[LDA] rock-salt lutetium monobismuthide, (001) slab, film thickness 9.3 Å (remark: doubtful: it includes the strain energy of another functional's geometry): surface energy = 0.71 J/m2
[GGA-PBEsol] TiNbCu2 (P2/m, monoclinic), (100) slab, film thickness 9.6 Å: mean distance to the nearest neighbour = 2.610 Å, distance between the film's outermost nuclei = 7.700 Å, shortest distance between two atoms = 2.564 Å
[vdW-DF-cx] Mo2Se3Te (P3m1, trigonal), neutral missing Se atom (site 3 of 3), (0001)-oriented, in-plane biaxial strain of -1.5%, supercell size 24 atoms: calculated gap between filled and empty levels = 0.172 eV
[GGA-PBE] SbPbBiO6 (P312, trigonal): calculated widest gap near the Fermi level = 1.210 eV, calculated gap between filled and empty levels = 0.853 eV
[GGA-PBEsol] Fe2CoNi (Cmcm, orthorhombic), (001) slab, film thickness 8.1 Å: density of states within about 0.2 eV of the Fermi level = 0.832 states/eV per atom, spin polarisation near the Fermi level = -54.16 %, largest spin moment on one atom = 2.880 μB
[GGA-PBEsol] La2O3 (lanthanum(III) oxide) (P6/mmm, hexagonal), substitutional N on the O site, biaxial ε∥ = +2% on (0001), doping level 1/18: substitution energy = 5.40 eV
[SevenNet-0 (machine-learned potential)] MgZnO2 (R-3m), neutral O vacancy (next to 6 Mg), 32-atom cell, from the pure elements: formation energy = 7.36 eV
[MEAM (force field)] CrFe2 (Fmmm, orthorhombic) (remark: not the ground state; without LO-TO splitting): highest zone-center phonon frequency = 246 cm-1
[HSE06@PBE] WSSe (Cm, monoclinic): calculated smallest direct gap = 1.902 eV; vs measured: WSSe (alloy, P63/mmc): optical gap 1.77 eV (1 layer, micro-photoluminescence peak)
[vdW-DF-cx] Cd2HgS2Se (P3m1, trigonal), neutral antisite Se on the Hg sublattice, +1.6% biaxial epitaxial strain on (0001) (ordered-phase indexing), 24-atom simulation cell, elemental phases as reference: formation energy = 1.81 eV
[PBE+D4] 2H β-gallium(II) selenide, substitutional As on the Se site, sublattice concentration 1/16 (remark: doubtful): net spin moment of the cell = 0.212 μB, largest spin moment on one atom = 0.060 μB
[GGA-PBE] InTiF4 (P-43m, cubic) (remark: doubtful): lowest optical phonon at the zone centre (negative if imaginary) = -596.4 cm⁻¹